Computed values

vdW-DF2 run on WMo2VSe8 in P3m1 finished: volume = 23.4 Å³ per atom
PBEsol run on Ce2Li2O2TeS in Imma finished: volume = 18.0 Å³ per atom
r2SCAN+rVV10 run on C10H16N2O8Pd in P1, under 1.5 GPa finished: volume = 7.8 Å³ per atom [experiment: C10H16N2O8Pd (P1) at ambient pressure: volume = 8.65 Å³/atom (200 K, diffraction)]
PBEsol run on Mo2Al3 in I4/mmm, biaxially strained by -2.4% in the (001) plane finished: volume = 14.8 Å³ per atom